crystal; symmetry; case; theory; remark; volume [A^3/atom]; experimental value
Pd2Ni2GeSi3; Pm; (001) biaxial strain, ε = -1.5%; GGA-PBEsol; -; 13.4; -
t-ZrO2; -; -; SevenNet-0 (machine-learned potential); -; 11.8; volume 11.13 Å³/atom (diffraction)
BiPd; Pm-3m; -; GGA-PBEsol; -; 20.9; BiPd (P63/mmc): volume 22.04 Å³/atom (diffraction)
alpha-Ta; -; -; WC; -; 17.7; volume 18.06 Å³/atom (diffraction)
Hf2VMoN4; P4mm; -; PET-OMat-S (machine-learned potential); not the ground state; 10.8; -
TaW2MoN4; P3m1; (0001) biaxial strain, ε = -1.2%; GGA-PBEsol; -; 11.7; -
PbSrTi2O6; Fm-3m; -; MACE-MPA-0 (machine-learned potential); -; 12.4; -
W2NbGeSi5; I4mm; -; PET-MAD-S 1.6 (machine-learned potential); -; 14.0; -
TiNbO4; P-421m; -; MACE-MPA-0 (machine-learned potential); -; 11.5; -
MgCdGe2O4; P4mm; -; r²SCAN; -; 15.0; -
α-ZrSi; Pnma; -; PET-MAD-S 1.6 (machine-learned potential); -; 17.7; volume 17.41 Å³/atom (diffraction)
PbCdSeTe; R3m; -; PET-OMat-S (machine-learned potential); -; 29.3; -
SnCdTe2; R-3m; -; GGA-PBEsol; -; 28.9; -
WMo2; P-3m1; -; MACE-MPA-0 (machine-learned potential); -; 16.3; -
spinel AlV2O4; Fd-3m; Imma input geometry; GGA-PBEsol; "not the ground state; doubtful"; 9.6; volume 9.82 Å³/atom (diffraction)
HfV5CN5; P3m1; (0001) biaxial strain, ε = -3.6%; GFN1-xTB (tight binding); doubtful: it relaxed to a cell whose proportions differ from the given one's by over 8%; 8.4; -